Formula	Symmetry	Case	Functional	Remark	Result	experiment
CdZn4Se5	I-4m2	-	Boltzmann equation in r2SCAN	-	max/min LTC anisotropy at 300 K (DFT-r2SCAN + BTE) 1.62; worst-direction phonon thermal conductivity kph at 300 K (Boltzmann transport, r2SCAN) 5.32 W m-1 K-1; mode-averaged phonon linewidth normalized by frequency at 300 K with the r2SCAN meta-GGA 1.3 %; mean κ_lat at T = 300 K obtained by solving the phonon Boltzmann equation with r2SCAN force constants 7.51 W m-1 K-1	-
AgPtAsS2	Cmc21	-	r2SCAN+rVV10	-	calculated band gap 0.22 eV	-
Zn7Al	P-6m2	-	r2SCAN+rVV10	-	enthalpy of formation 0.03 eV per atom	-
LaMnSbO6	P312	-	a learned potential, harmonic, on a structure that the potential relaxed and DFT didn't	-	lowest Γ-point optical phonon frequency from a machine-learned potential (negative if imaginary) 133 cm^-1; highest Γ-point phonon frequency without LO-TO splitting (machine-learning potential) 705 cm^-1; lowest cell-doubling zone-boundary phonon frequency (MLIP, imaginary modes shown as negative) 52 cm^-1; wavenumber of the largest imaginary mode from a machine-learned force field (written as negative, 0 if absent) 0 cm^-1; maximum phonon frequency (machine-learning potential) 730 cm^-1; ⟨ωph⟩ (ML potential) 388 cm^-1	-
Ni3InSnSe2	R-3m	wavelength: 633, thickness: 10	DFT-PBEsol	-	b* color value (+ yellow, − blue) 3; C* 4; solar absorptance of a flat surface 47 %; luminous transmittance in daylight (10 nm film) 25 %; width of the spectral range with hyperbolic behavior 0.00 eV; reflectance difference between polarizations at 633 nm 3 points	-
bismuth selenochloride	Pnma	-	HSE06+D3	-	mean atomic volume 26.4 Å3/atom	-
NiSi2	Fm-3m	-	r2SCAN, from the Fermi surface	-	mean free-carrier plasma frequency ωpl 5.46 eV	plasma energy = 4.6 eV (Drude fit to optical constants)
L10 MnGa	P4/mmm	wavelength: 633, thickness: 10	DFT (r2SCAN)	-	b* color value (+ yellow, − blue) 3; C* 3; solar absorptance of a flat surface 43 %; luminous transmittance in daylight (10 nm film) 25 %; width of the spectral range with hyperbolic behavior 0.00 eV; reflectance difference between polarizations at 633 nm 3 points	-
SrSc2S4	Pnma	-	r2SCAN+rVV10	-	κL along the highest-κ direction at 300 K (r2SCAN, BTE) 6.51 W m-1 K-1	-
LiSmTe2	R-3m	-	hybrid DFT (HSE06)	4f levels left out	calculated band gap 1.37 eV	-
CdAlSbTe	Pmn21	-	r2SCAN+rVV10	-	crystallographic density Dx 5.11 g cm⁻³; energy relative to competing phases 6 meV/atom; cohesive energy per atom 2.96 eV per atom	-
RhZn4(121) surface	I4/m	-	DFT (r2SCAN)	-	surface energy 1.16 J/m²	-
CaPd3O4	Pm-3n	-	DFT (r2SCAN)	-	magnetic moment 0.00 μB/atom	-
MgGeTeO6	P42nm	-	DFT (r2SCAN)	-	ε_elec from r2SCAN 3.89	-
Ho10In3Bi3	P-62m	-	r2SCAN+rVV10	-	crystallographic density Dx 9.72 g cm⁻³; energy relative to competing phases -22 meV/atom; D(EF) 0.47 per eV per atom	-
Hf4PdCu	Cmmm	-	DFT (r2SCAN)	-	crystallographic density Dx 12.90 g cm⁻³; energy relative to competing phases 6 meV/atom; cohesive energy per atom 5.90 eV per atom; D(EF) 0.61 per eV per atom	-